## BaPdAgIn in R3m, No. 160
HSE results
remark: without LO-TO splitting
top zone-centre optical mode: 156 cm^-1

## VRu₂ in Immm, No. 71, biaxially strained by +0.8% in the (100) plane
MS2 results
density of states N(E) averaged over approximately E_F ± 0.2 eV: 1.277 states/eV per atom
mean magnitude of the group velocity on the Fermi surface: 3.364 10⁵ m/s

## Mg3ZnO4 in P3m1, +2% uniaxial strain along [0001]
GGA-PBEsol results
total energy per atom referenced to zero strain: 2.182 meV atom⁻¹
uniaxial stress (tension positive): 3.280 GPa

## AuNi₂Sn in P4/mmm, No. 123
GGA-PBEsol results
calculated density: 12.62 g cm⁻³
mean nearest-neighbor separation: 2.665 Å
lattice parameter a: 4.066 Å
c: 3.446 Å
avg. NN distance at the Ni site (12 neighbors): 2.735 Å

## Pt₃Se₂ in R32, No. 155
HSE03 results
theoretical energy band gap: 0.0 eV

## SrZnSi in P63/mmc
BEEF-vdW results
ΔE_f: -0.4 eV/atom

## half-Heusler NbIrGe in F-43m
AK13 results
remark: doubtful
m_h* (harmonic average over directions): 0.405 mₑ

## CuSeO₃ (copper(II) selenite) in P1̄, No. 2
HSE06+D3(BJ) results
remark: not the ground state
net spin moment: 0.2 Bohr magnetons per atom
measured: CuSeO3 (Pnma): saturation moment per atom 0.16 μB (powder, SQUID magnetometry in 1 T)